Simulation summary

* AgPbTe2 [R-3m]: DFT (PBE) V/N 29.6 Å³/atom
* HeFeF3 [Pm-3m, no. 221]: r2SCAN+U crystallographic density D_x 3.36 g/cc
* NbMo2CoB3 [Cmcm]: r2SCAN meta-GGA heat of formation -0.56 eV atom⁻¹
* SiO2 [Cmc21]: r2SCAN meta-GGA crystallographic density D_x 1.95 g/cc, decomposition energy ΔE_d (compound minus competing phases) 13 meV/atom, crystal binding energy relative to isolated atoms 6.46 eV atom⁻¹ [expt.: SiO2 (amorphous, fused quartz): density = 2200 kg/m³ (298 K); SiO2 (phase not stated): cohesive energy = 6.25 eV per atom (from heats of formation and atomization)]
* Ca2YF7 [Immm, no. 71]: r2SCAN meta-GGA heat of formation -4.26 eV atom⁻¹
* C3H3S2I [P-1, no. 2]: r2SCAN+D4 heat of formation 0.05 eV atom⁻¹
* Rb5Sc3Mo2S10 [C2/m]: HSE06 hybrid DFT calculated band gap E_g 1.91 eV
* NaNbN2 [R-3m, no. 166]: r2SCAN+rVV10 V/N 11.8 Å³/atom
* CrBrCl [Cmc21, no. 36]: r2SCAN+rVV10 heat of formation -1.21 eV atom⁻¹
* MnP-type iron monoarsenide [Pnma, no. 62]: r2SCAN meta-GGA V/N 14.0 Å³/atom [expt.: volume = 13.82 Å³/atom (diffraction)]
* Cu7O8 [Cmmm, no. 65]: r2SCAN meta-GGA V/N 11.3 Å³/atom
* NaTlO [P4/nmm, no. 129]: HSE06 hybrid DFT calculated band gap E_g 0.92 eV
* Li3Ga14 [R3m, no. 160]: r2SCAN meta-GGA bulk modulus 53 GPa
* Ti4Nb13 [I4/m]: r2SCAN meta-GGA V/N 17.8 Å³/atom
* CaAg2GeS4 [I222]: r2SCAN meta-GGA calculated band gap E_g 0.67 eV
* InCl [Fm-3m]: r2SCAN+rVV10 bulk modulus 24 GPa
* Cs4BiSbCl12 [P4/mmm, no. 123]: HSE06 hybrid DFT calculated lowest direct bandgap 1.48 eV
* Ta4CN3 [Pm-3m, no. 221]: r2SCAN meta-GGA crystallographic density D_x 15.04 g/cc, decomposition energy ΔE_d (compound minus competing phases) 284 meV/atom, crystal binding energy relative to isolated atoms 7.63 eV atom⁻¹, DOS(E_F) 0.39 per eV per atom
* Cr3TiV2O12 [Cm, no. 8]: r2SCAN+U crystallographic density D_x 4.63 g/cc, decomposition energy ΔE_d (compound minus competing phases) 35 meV/atom
* BaSm2O4 [Pnma, no. 62]: r2SCAN+rVV10 crystallographic density D_x 7.28 g/cc, decomposition energy ΔE_d (compound minus competing phases) -38 meV/atom
* Bi11Sb [P3m1, no. 156]: r2SCAN+D4 net spin moment 0.00 μB per atom
* RbCaSb [P4/nmm, no. 129]: r2SCANh heat of formation -1.03 eV atom⁻¹
* NaPdTl [Pmmm, no. 47], ISPIN = 1: r2SCAN meta-GGA heat of formation -0.20 eV atom⁻¹
* Ag3O4 (trisilver tetroxide) [Fm-3m, no. 225]: DFT (PBE) crystallographic density D_x 5.43 g/cc, decomposition energy ΔE_d (compound minus competing phases) 148 meV/atom, crystal binding energy relative to isolated atoms 2.80 eV atom⁻¹, DOS(E_F) 0.74 per eV per atom
* Tl3Bi2Se5 [C2/m, no. 12]: r2SCAN+rVV10 crystallographic density D_x 8.24 g/cc, decomposition energy ΔE_d (compound minus competing phases) 35 meV/atom, crystal binding energy relative to isolated atoms 3.01 eV atom⁻¹, DOS(E_F) 0.36 per eV per atom
* Cs2O (dicesium oxide) [Fd-3m, no. 227]: HSE06 hybrid DFT calculated lowest direct bandgap 2.27 eV [expt.: Cs2O (R-3m): smallest direct gap = 2.2 eV (powder, 4.2 K, optical absorption)]
* EuMg2As2 [P-3m1, no. 164]: r2SCAN meta-GGA bulk modulus 53 GPa
* ScNi2H6 [P6/mmm]: r2SCAN meta-GGA V/N 6.8 Å³/atom
* CsNaZrO3 [Cmcm, no. 63]: r2SCAN+rVV10 V/N 17.2 Å³/atom
* RbCuF4 [Cmcm]: r2SCAN meta-GGA V/N 15.7 Å³/atom
* Ac2CuNiO6 [Fm-3m, no. 225]: r2SCAN meta-GGA heat of formation -2.39 eV atom⁻¹
* Zn2Be3Si5N10 [P1, no. 1]: r2SCAN meta-GGA modulus of rigidity 155 GPa, Young's modulus E 377 GPa